Simulation summary

Calculations on the lead titanium tin oxide Pb$_3$Ti$_2$SnO$_9$ (Pm) with rSCAN yield a volume of 13 A^3/atom. Calculations on the hafnium titanium oxide Hf$_2$TiO$_6$ (Immm) (at 4 GPa) with DFT (PBEsol) yield a longest center-to-vertex distance in the Ti coordination polyhedron of 2.116 Å and a volumetric strain of -1.465 %. Calculations on Au1 I1 Te2 (Pmma) (+1.5% isotropic strain within the (010) plane) with r2SCAN meta-GGA yield a volume of 33 A^3/atom. Experiment gives unstrained Au1 I1 Te2 (Pmma) a volume of 30.24 Å³/atom (diffraction). Calculations on baddeleyite TiO$_2$ (at 12 GPa) with DFT (PBEsol) yield a lattice parameter a of 4.663 Å, a unit-cell edge length b of 4.839 Å, a lattice parameter c of 4.849 Å, a calculated density of 4.913 g/cm³, an average nearest-neighbor distance of 1.908 Å and a minimum first-shell distance around Ti of 1.873 Å. In the lab, TiO2 (akaogiite, P21/c) at ambient pressure shows a density of 4.72 g/cm³. Calculations on Al2 N1 P1 (P$\bar{4}$m2) with MACE-MPA-0 (machine-learned potential) (remark: without LO-TO splitting) yield a maximum zone-center phonon frequency (no LO-TO splitting) of 532 cm⁻¹. With r2SCAN+rVV10, we obtain for HfTaSi2 (P4/mmm) a volume of 18 A^3/atom. Calculations on SnSiGe2 (Cm) with DFT (PBE) yield an E$_f$ of 0.1 eV/atom. With r2SCAN meta-GGA, we obtain for the yttrium aluminum nitride Y$_3$AlN$_4$ (R$\bar{3}$m) an E$_f$ of -1.7 eV/atom. Calculations on Al1 B1 N2 (R3m) with SevenNet-l3i5 (machine-learned potential) yield a volume of 8 A^3/atom. Calculations on Mo$_2$GaC MAX phase (+0.75% isotropic strain within the (0001) plane) with PET-OMat-S (machine-learned potential) yield a volume of 14 A^3/atom. With DFT-LDA, we obtain for Ga2 In1 P2 Sb1 (P3m1) a volume of 24 A^3/atom. Calculations on ordered Li$_{0.5}$Na$_{0.5}$Cl$_{0.5}$Br$_{0.5}$ (R3m) (+1.5% isotropic strain within the (0001) plane) with DFT (PBE) yield a strain perpendicular to the (0001) plane of -0.942 %. With LDA+SOC, we obtain for cubic perovskite BaCeO$_3$ a computed electronic band gap of 1.9 eV. In experiments on BaCeO3 (Pnma), the band gap is 4.1 eV (optical absorption). Calculations on Al2 O8 Sb1 Ta1 (P2) with PET-OMAD-S (machine-learned potential) yield a G$_{Hill}$ of 104.7 GPa, an aggregate Young's modulus Y (VRH) of 268.6 GPa, a Poisson's ratio (Hill) of 0.283, an isotropic aggregate V$_P$ of 7.204 km/s, a polycrystalline transverse sound velocity of 3.962 km/s and a θ$_D$ from the mean sound velocity of 609.0 K. Calculations on a nanosheet of gallium telluride GaTe (at the lattice parameters of GaSe) with DFT (PBE) yield a computed electronic band gap of 0.9 eV. Calculations on the niobium phosphide NbP (Fm$\bar{3}$m) with SCAN (remark: doubtful) yield a DOS near E$_F$ (about ±0.2 eV) of 0.707 states/eV per atom and an avg. Fermi velocity v$_F$ of 7.156 10⁵ m/s.